{"compound": "Li₅SbSe₄", "space_group": "#71", "method": "DFT (r2SCAN)", "volume per atom [A^3/atom]": 21.3}
{"compound": "Pt₈NiMn₂", "space_group": "#12", "method": "DFT (r2SCAN)", "volume per atom [A^3/atom]": 14.8}
{"compound": "Pu₃InBa₄O₁₂", "space_group": "#229", "method": "DFT (r2SCAN)", "volume per atom [A^3/atom]": 16.4}
{"compound": "Fe₄Li₂₁O₁₆", "space_group": "#5", "method": "r²SCAN+U", "volume per atom [A^3/atom]": 9.5}
{"compound": "kröhnkite-type Na₂Cd(SO₄)₂·2H₂O", "method": "DFT (r2SCAN)", "volume per atom [A^3/atom]": 10.7, "experiment": "volume 10.84 Å³/atom (diffraction)"}
{"compound": "Ga₄Pd₈La", "space_group": "#139", "method": "DFT (r2SCAN)", "volume per atom [A^3/atom]": 16.1}
{"compound": "olivine-type lithium zinc iodide", "method": "r²SCAN+rVV10", "volume per atom [A^3/atom]": 31.0, "experiment": "volume 31.79 Å³/atom (diffraction)"}
{"compound": "cesium hydride (CsH)", "space_group": "#221", "method": "r²SCAN+rVV10", "volume per atom [A^3/atom]": 26.6, "experiment": "CsH (Fm-3m): volume 32.40 Å³/atom (diffraction)"}
{"compound": "CmIrH₆", "space_group": "#166", "method": "DFT (r2SCAN)", "volume per atom [A^3/atom]": 8.8}
{"compound": "PtTiHf₂", "space_group": "#123", "method": "DFT (r2SCAN)", "volume per atom [A^3/atom]": 18.9}
{"compound": "Ga₃Ni₄Zr", "space_group": "#166", "method": "DFT (r2SCAN)", "volume per atom [A^3/atom]": 13.3}
{"compound": "IrMg₂H₇", "space_group": "#166", "method": "DFT (r2SCAN)", "volume per atom [A^3/atom]": 10.1}
{"compound": "CuFr₃F₆", "space_group": "#2", "method": "DFT (r2SCAN)", "volume per atom [A^3/atom]": 21.5}
{"compound": "Mn8PoO16", "space_group": "P-1", "method": "r²SCAN+U", "volume per atom [A^3/atom]": 11.2}
{"compound": "ordered Rb₀.₅K₂.₅OCl", "space_group": "#38", "method": "r²SCAN+rVV10", "volume per atom [A^3/atom]": 26.8}
{"compound": "PtRh₃W", "space_group": "#2", "method": "DFT (r2SCAN)", "volume per atom [A^3/atom]": 14.4}
{"compound": "sodium iron double molybdate (NaFeMo₂O₈)", "space_group": "#15", "method": "r²SCAN+U", "volume per atom [A^3/atom]": 14.8}
{"compound": "InMn₂Y₆", "space_group": "#71", "method": "DFT (r2SCAN)", "volume per atom [A^3/atom]": 27.6}
{"compound": "CuCaK₂Cl₅", "space_group": "#36", "method": "r²SCAN+rVV10", "volume per atom [A^3/atom]": 25.1}
{"compound": "Zn₃AgBa₂Sb₄", "space_group": "#115", "method": "r²SCAN+rVV10", "volume per atom [A^3/atom]": 26.2}
{"compound": "Al₂Sr₃Si₄", "space_group": "#12", "method": "DFT (r2SCAN)", "volume per atom [A^3/atom]": 24.1}
{"compound": "InNaOSe", "space_group": "#26", "method": "DFT (r2SCAN)", "volume per atom [A^3/atom]": 23.1}
{"compound": "Cd₂RbCs₂F₇", "space_group": "#139", "method": "DFT (r2SCAN)", "volume per atom [A^3/atom]": 19.4}
{"compound": "Ba₃H₅Br", "space_group": "#63", "method": "DFT (r2SCAN)", "volume per atom [A^3/atom]": 21.1}
{"compound": "In₂LaSr₃", "space_group": "#26", "method": "DFT (r2SCAN)", "volume per atom [A^3/atom]": 37.3}
{"compound": "CaAgIn6", "space_group": "Cmmm", "method": "DFT (r2SCAN)", "volume per atom [A^3/atom]": 25.2}
{"compound": "TlRhLa", "space_group": "#189", "method": "DFT (r2SCAN)", "volume per atom [A^3/atom]": 23.7}
{"compound": "Sc₈SiAs₃Te₄", "space_group": "#166", "method": "DFT (r2SCAN)", "volume per atom [A^3/atom]": 23.0}
{"compound": "Pd6Cu5Zn", "space_group": "Cmmm", "method": "DFT (r2SCAN)", "volume per atom [A^3/atom]": 13.3}
{"compound": "ZrNb2Al2", "space_group": "P4/mbm", "method": "DFT (r2SCAN)", "volume per atom [A^3/atom]": 18.1}
{"compound": "In₃Rh₂NiSc₃", "space_group": "#189", "method": "DFT (r2SCAN)", "volume per atom [A^3/atom]": 18.3}
{"compound": "TiZr₂Mg", "space_group": "#123", "method": "DFT (r2SCAN)", "volume per atom [A^3/atom]": 21.6}